Computed values

crystal & symmetry & system & functional & remark & computed lowest direct band-gap energy E$_{dir}$ [eV] & observed \\
\hline
B3 ZnO & - & +3% biaxial strain in the (111) plane & HSE & - & 2.063 & unstrained ZnO (zinc blende, F-43m): band gap 3.27 eV \\
ordered Sn$_{0.5}$Si$_{0.5}$O$_2$ & C2 & at 4.5 GPa & PBEsol+D3(BJ) & - & 2.727 & - \\
MnSe & P6$_3$/mmc & +1.5% biaxial strain in the (10-10) plane & HSE & doubtful: the step to a band edge, which was taken from another method's bands, may not hold here & 2.358 & MnSe (F-43m): band gap 3.4 eV (film) \\
Li$_2$CuI$_3$ & P$\bar{3}$m1 & - & HSE & - & 2.897 & - \\